Q: What does DFT-HSE06 give for CdMgPo2 (space group R3m, No. 160)?
A: The calculated band gap is 0.88 eV.

Q: What does DFT-HSE06 give for La2WO6 (space group I-42m)?
A: The calculated band gap is 5.69 eV.

Task: estimate the evGW0 result for cubic boron monoarsenide.
Answer: calculated band gap 2.00 eV
Experimentally, it has a band gap of 1.8 eV (approximate value).

Task: estimate the r²SCANh result for Zn2SrAs2 (space group P-3m1, No. 164).
Answer: calculated band gap 1.23 eV

Q: What does DFT-r2SCAN give for ScMgHg2 (space group Fm-3m)?
A: The calculated band gap is 0.00 eV.

Q: What does DFT-PBEsol give for AlAuLa (space group Pnma, No. 62)?
A: The calculated band gap is 0.00 eV.

Task: estimate the HSE06+D3 result for ZnAsO2Cl (space group P21).
Answer: calculated band gap 4.32 eV

Task: estimate the DFT-r2SCAN result for Sn2ZnAg2Sc4 (space group P-3m1, No. 164) (no spin).
Answer: calculated band gap 0.00 eV

Q: What does DD-r²SCANH with spin-orbit coupling give for ScLuF6 (space group Fm-3m, No. 225)?
A: The calculated band gap is 13.25 eV.

Task: estimate the DFT-HSE06 result for YLu3Te6 (space group C2/m, No. 12).
Answer: calculated band gap 1.22 eV

Q: What does DFT-HSE06 give for lithium zinc orthosilicate (space group Pc, No. 7)?
A: The calculated band gap is 5.93 eV.

Task: estimate the DD-r²SCANH result for LiSi2N3 (space group Cmc2_1, No. 36).
Answer: calculated band gap 7.63 eV
As measured, it has an optical gap of 6.4 eV (the energy of exciton creation, at an unstated temperature, by diffuse reflectance).

Task: estimate the DFT-HSE06 result for Rb2Te2 (space group P-62m).
Answer: calculated band gap 1.18 eV

Task: estimate the r²SCAN+D4 result for C5H10O3Se2 (space group P1, No. 1).
Answer: calculated band gap 3.12 eV

Task: estimate the DFT-HSE06 result for ilmenite-type zinc tin trioxide.
Answer: calculated band gap 3.36 eV
Experimentally, it has an optical gap of 3.7 eV (at an unstated temperature, by optical absorption).

Task: estimate the DFT-r2SCAN result for Cr5TlS8 (space group C2/m, No. 12).
Answer: calculated band gap 1.08 eV

Task: estimate the r²SCAN+U result for MgFeO2 (space group C2/m).
Answer: calculated band gap 2.23 eV

Q: What does DFT-r2SCAN give for SnHgNa2 (space group F-43m, No. 216)?
A: The calculated band gap is 0.00 eV.

Task: estimate the DFT-HSE06 result for NaAlO2 (space group Pna21).
Answer: calculated band gap 5.68 eV

Q: What does DFT-HSE06 give for VMgLiO4 (space group Cmcm, No. 63)?
A: The calculated band gap is 5.06 eV.
As measured, it has a band gap of 3.43 eV (powder, UV-Vis diffuse reflectance).

Q: What does DFT-HSE06 give for TiCs2I2Br4 (space group I4/mmm, No. 139)?
A: The calculated band gap is 2.11 eV.
When TiCs2I2Br4 (alloy, Fm-3m) is measured, the optical gap is 1.13 eV (indirect optical onset).

Q: What does DFT-HSE06 give for Rb2Cs3Br2Cl3 (space group I4/mmm, No. 139)?
A: The calculated band gap is 6.14 eV.

Task: estimate the DFT-r2SCAN result for Pt3ThB (space group P4mm, No. 99).
Answer: calculated band gap 0.00 eV

Q: What does GW (G₀W₀@r²SCAN) give for Mg4KAsP2 (space group R-3m, No. 166) (start: r²SCAN)?
A: The calculated band gap is 2.55 eV.

Q: What does DFT-PBE give for YRbO2 (space group R-3m, No. 166)?
A: The calculated band gap is 3.66 eV.

Task: estimate the DFT-r2SCAN result for barium digermanide (space group Cmmm, No. 65).
Answer: calculated band gap 0.00 eV
In the lab, BaGe2 (orthorhombic, Pnma) shows a band gap of 1.0 eV.

Q: What does DFT-HSE06 give for NiCuK2F6 (space group I4/mmm, No. 139)?
A: The calculated band gap is 3.15 eV.

Q: What does r²SCAN+rVV10 give for Sn2InKS6 (space group C2/m, No. 12)?
A: The calculated band gap is 1.96 eV.
Measurements on Sn2InKS6 (trigonal, R-3m) find a band gap of 2.17 eV.

Task: estimate the DFT-r2SCAN result for Mn2RbTe2 (space group Fmmm, No. 69).
Answer: calculated band gap 0.00 eV

Q: What does DFT-HSE06 give for CaNaSb (space group Pnma, No. 62)?
A: The calculated band gap is 1.73 eV.

Q: What does DFT-r2SCAN give for silver tantalate (space group I4/mcm, No. 140)?
A: The calculated band gap is 2.32 eV.

Task: estimate the DFT-HSE06 result for PaRbS3 (space group Pm-3m, No. 221).
Answer: calculated band gap 2.13 eV